Calculated properties

formula  space group  case  method  remark  result  measured
ScCu2InO4  C2/m  -  GLLB-SC  -  CBM effective mass 0.52 m0  -
TaVO5  Cm  +1.5% uniaxial strain along [100]  DFT-PBE  -  CBM effective mass 3.25 m0  -
Mg2SnSiO6  R3  -1.5% uniaxial strain along [0001]  DFT (LDA)  -  CBM effective mass 0.39 m0  -
calcite-type ZnCO₃  -  biaxially strained by +1.5% in the (101̄0) plane  DFT-PBE  -  direction-averaged hole mass mh (harmonic mean) 1.674 m0; strain energy Es 2.232 meV per atom; direction-averaged in-plane stress σip (positive for tension) 2.621 GPa  -
rhombohedral LiAsO₃  R3̄c  -  GW (G0W0 from PBE)  -  calculated Eg 4.48 eV  -
orthorhombic LuYAl₂O₆  Imm2  -  DFT-r2SCAN  -  CBM effective mass 0.80 m0  -
trigonal In₃PAs₂  P3m1  +1% uniaxial deformation along [0001]  TPSS  -  calculated Eg 0.00 eV  unstrained In3PAs2 (alloy, F-43m): band gap 0.7 eV (0 K, transmission edge and photoluminescence)
monoclinic CoNi₃Si₄  Pm  -  DFT-PBEsol  -  formation energy -0.61 eV atom⁻¹  -
InGaSe₂  -  two-dimensional (2D) nanosheet, biaxially strained in plane by +2%  BLYP  -  calculated direct gap Eg,dir 0.858 eV  -
SnSi3O8  C2/m  -1% uniaxial strain along [010]  DFT-PBE  -  distance from Sn to its farthest first-shell neighbor 2.070 Å; average lateral strain 0.347 %  -
rhombohedral InP  R3̄m  -  SevenNet-l3i5 (machine-learned potential)  -  bulk modulus B0 42 GPa  InP (F-43m): bulk modulus 72.47 GPa
tetragonal SrCaTi₂O₆  P4mm  -  DFT-r2SCAN  -  CBM effective mass 0.61 m0  -
cubic Nb₄C₃N  Pm3̄m  -  DFT-r2SCAN  doubtful  N(E) within ~0.2 eV of EF 0.378 states/eV per atom  -
szomolnokite (H₂FeSO₅)  C2/c  under +2.25% shear between [100] and [010]  DFT-r2SCAN  not the ground state  average distance from each atom to its closest neighbor 1.375 Å; min. O–1NN distance 0.986 Å; distance from O to its farthest first-shell neighbor 1.770 Å  -
rhombohedral In₂Al₃P₂As₃  R3m  -  GFN1-xTB (tight binding)  -  cell volume per atom 23.3 Å³/atom  -
orthorhombic TiWO₄  Cmmm  biaxially strained by +1.2% in the (001) plane  DFT-PBE  -  N(E) within ~0.2 eV of EF 0.629 states/eV per atom; strain energy Es 4.047 meV per atom; direction-averaged in-plane stress σip (positive for tension) 4.747 GPa  -
monoclinic Hf₂TiN₃  C2/m  -  DFT-PBEsol  -  min. Ti–1NN distance 2.125 Å; distance from Ti to its farthest first-shell neighbor 2.275 Å  -
monoclinic TiGeSi  C2/c  biaxially strained by +1.6% in the (001) plane  BLYP  -  N(E) within ~0.2 eV of EF 0.382 states/eV per atom; strain energy Es 4.564 meV per atom; direction-averaged in-plane stress σip (positive for tension) 2.611 GPa  -
monoclinic MnPS₃  C2/m  under +5.4% shear between [010] and [100]  DFT-PBE  -  largest on-site spin moment 4.124 μB  unstrained MnPS3 (monoclinic layered, antiferromagnetic, C2/m): ordered moment 4.43 μB (for Mn, neutron powder diffraction)
monoclinic NiFe  C2/m  -  WC  -  N(E) within ~0.2 eV of EF 0.876 states/eV per atom; ⟨vF⟩ 3.011 10⁵ m/s; spin polarization near the Fermi level -60.59 %; largest on-site spin moment 2.629 μB  NiFe (alloy, Fm-3m): ordered moment 2.6 μB (for Fe, neutron diffuse scattering)
tetragonal Fe₂CoAu  P4/mmm  biaxially strained by -3% in the (110) plane  DFT-PBE  -  calculated Eg 0.00 eV  -
monoclinic NaLiTaO₂  Cm  -  DFT-PBE  -  ⟨d⟩ from the Ta site to its 6 NNs 2.216 Å  -
trigonal NbMoN₂  P3̄m1  -  DFT-PBEsol  -  density ρ 8.844 g/cm3; average distance from each atom to its closest neighbor 2.178 Å; lattice parameter a 2.867 Å; lattice constant c 5.721 Å; ⟨d⟩ from the Nb site to its 6 NNs 2.208 Å  -
K2MgHfO4  C2/m  -  WC  -  direction-averaged hole mass mh (harmonic mean) 2.022 m0  -
rhombohedral GaAlO₃  R3c  biaxially strained by -1% in the (0001) plane  DFT (LDA)  -  lattice parameter a 4.802 Å; lattice constant c 13.18 Å; density ρ 5.478 g/cm3; average distance from each atom to its closest neighbor 1.860 Å; min. O–1NN distance 1.852 Å; distance from O to its farthest first-shell neighbor 2.063 Å  -
Si2CGe  P-4m2  -2% biaxial strain in the (001) plane  DFT (LDA)  -  N(E) within ~0.2 eV of EF 0.234 states/eV per atom; strain energy Es 8.042 meV per atom; direction-averaged in-plane stress σip (positive for tension) -3.836 GPa  -
tetragonal In₂PAs  P4̄m2  -2% uniaxial deformation along [001]  DFT-PBEsol  -  cell volume per atom 26.6 Å³/atom  -
tetragonal Ba₄CaO₅  I4/mmm  -  DFT-PBEsol  doubtful: it includes the strain energy of another functional's geometry  formation energy -2.60 eV atom⁻¹  -
trigonal SnReSSe₃  P3m1  biaxially strained by -1% in the (0001) plane  DFT (LDA)  -  N(E) within ~0.2 eV of EF 0.608 states/eV per atom  -
orthorhombic ZrTiSi₄  F222  -  DFT-PBE  -  distance from Si to its farthest first-shell neighbor 3.321 Å  -
orthorhombic GaBN₂  Pmm2  -  r²SCAN+D3(BJ)  -  density ρ 3.810 g/cm3; average distance from each atom to its closest neighbor 1.555 Å; lattice parameter a 2.776 Å; b-axis length 6.761 Å; lattice constant c 10.08 Å; ⟨d⟩ from the Ga site to its 3 NNs 1.794 Å  -
zinc-blende FeN  -  -0.8% uniaxial deformation along [110]  PET-OMat-S (machine-learned potential)  without LO-TO splitting  highest-frequency Γ mode without LO–TO splitting 612 cm⁻¹  -